Computed values

At the r2SCAN with independent particles and HSE06's gap level, Sr2PtO4 (Pbca) (gap: HSE06, wavelength: 589, thickness: 500) shows a spread of the onset of absorption between polarisations of 0.55 eV, an absorption coefficient at 589 nm of 0.09 per μm, a limiting solar efficiency of a film 500 nm thick of 13.5 % and an electronic permittivity by independent particles of 5.68.
According to r2SCAN with independent particles and HSE06's gap, Ca3(BO3)2 (R-3c) (gap: HSE06, wavelength: 589, thickness: 500) has a spread of the onset of absorption between polarisations of 0.28 eV, an absorption coefficient at 589 nm of 0.00 per μm, a limiting solar efficiency of a film 500 nm thick of 0.0 %, an electronic permittivity by independent particles of 2.92 and a Abbe number of 62.9.
According to r2SCAN with independent particles and HSE06's gap, AgHgVO4 (C2/c) (gap: HSE06, wavelength: 352, thickness: 500) has a spread of the onset of absorption between polarisations of 0.33 eV, an absorption coefficient at 352 nm of 8.04 per μm, a limiting solar efficiency of a film 500 nm thick of 3.6 %, an electronic permittivity by independent particles of 4.83 and a Abbe number of 15.3.
At the r2SCAN with independent particles and HSE06's gap level, pyrope (Mg3Al2Si3O12) (gap: HSE06, wavelength: 589, thickness: 500) shows a spread of the onset of absorption between polarisations of 0.00 eV, an absorption coefficient at 589 nm of 0.00 per μm, a limiting solar efficiency of a film 500 nm thick of 0.0 %, an electronic permittivity by independent particles of 2.81 and a Abbe number of 83.7.
According to r2SCAN with independent particles and HSE06's gap, CaBi7V8O32 (P1) (gap: HSE06, wavelength: 589, thickness: 500) has a spread of the onset of absorption between polarisations of 0.05 eV, an absorption coefficient at 589 nm of 2.14 per μm, a limiting solar efficiency of a film 500 nm thick of 28.2 % and an electronic permittivity by independent particles of 5.88.
According to r2SCAN with independent particles and HSE06's gap, AgVWO6 (P-1) (gap: HSE06, wavelength: 380, thickness: 500) has a spread of the onset of absorption between polarisations of 0.20 eV, an absorption coefficient at 380 nm of 6.03 per μm, a limiting solar efficiency of a film 500 nm thick of 6.0 % and an electronic permittivity by independent particles of 5.25.
According to r2SCAN with independent particles and HSE06's gap, NaLiO (P4/nmm) (gap: HSE06, wavelength: 589, thickness: 500) has a spread of the onset of absorption between polarisations of 0.27 eV, an absorption coefficient at 589 nm of 0.00 per μm, a limiting solar efficiency of a film 500 nm thick of 0.0 %, an electronic permittivity by independent particles of 2.60 and a Abbe number of 38.4.
At the r2SCAN with independent particles and HSE06's gap level, Ba2CaB2N4 (R-3m) (gap: HSE06, wavelength: 589, thickness: 500) shows a spread of the onset of absorption between polarisations of 0.03 eV, an absorption coefficient at 589 nm of 0.00 per μm, a limiting solar efficiency of a film 500 nm thick of 0.5 %, an electronic permittivity by independent particles of 4.19 and a Abbe number of 20.1.
According to r2SCAN+rVV10 with independent particles and HSE06's gap, LiF (gap: HSE06, wavelength: 589, thickness: 500) has a spread of the onset of absorption between polarisations of 0.00 eV, an absorption coefficient at 589 nm of 0.00 per μm, a limiting solar efficiency of a film 500 nm thick of 0.0 %, an electronic permittivity by independent particles of 1.93 and a Abbe number of 140.2. In the lab, LiF (Fm-3m) shows an electronic permittivity of 1.92.
According to r2SCAN+rVV10 with independent particles and HSE06's gap, Cd(OH)Cl (R3m) (gap: HSE06, wavelength: 589, thickness: 500) has a spread of the onset of absorption between polarisations of 0.66 eV, an absorption coefficient at 589 nm of 0.00 per μm, a limiting solar efficiency of a film 500 nm thick of 0.0 %, an electronic permittivity by independent particles of 3.34 and a Abbe number of 37.6.
According to r2SCAN with independent particles and HSE06's gap, ordered CsMg4Sb0.375As2.625 (P4/mmm) (gap: HSE06, wavelength: 589, thickness: 500) has a spread of the onset of absorption between polarisations of 0.54 eV, an absorption coefficient at 589 nm of 1.32 per μm, a limiting solar efficiency of a film 500 nm thick of 18.1 % and an electronic permittivity by independent particles of 7.00.
According to r2SCAN with independent particles and HSE06's gap, MgZn2O3 (Cmc21) (gap: HSE06, wavelength: 589, thickness: 500) has a spread of the onset of absorption between polarisations of 0.03 eV, an absorption coefficient at 589 nm of 0.00 per μm, a limiting solar efficiency of a film 500 nm thick of 1.5 %, an electronic permittivity by independent particles of 3.30 and a Abbe number of 22.6.
At the r2SCAN+rVV10 with independent particles and HSE06's gap level, Rb2GdScO4 (P2/m) (gap: HSE06, wavelength: 589, thickness: 500) shows a spread of the onset of absorption between polarisations of 0.14 eV, an absorption coefficient at 589 nm of 0.00 per μm, a limiting solar efficiency of a film 500 nm thick of 0.0 %, an electronic permittivity by independent particles of 3.55 and a Abbe number of 38.6.
At the r2SCAN with independent particles and r2SCANh's gap level, Sr24MnNbW6N32 (P1) (gap: own, wavelength: 589, thickness: 500) shows a spread of the onset of absorption between polarisations of 0.12 eV, an absorption coefficient at 589 nm of 0.57 per μm, a limiting solar efficiency of a film 500 nm thick of 16.2 % and an electronic permittivity by independent particles of 5.20.